First-principles data

h-scandium nitride (space group #194) was studied in PET-OMAD-S+D3(BJ) (machine-learned potential), where its mean atomic volume equals 12.8 Å^3/atom. When ScN (Fm-3m) is measured, the volume is 11.46 Å³/atom (diffraction).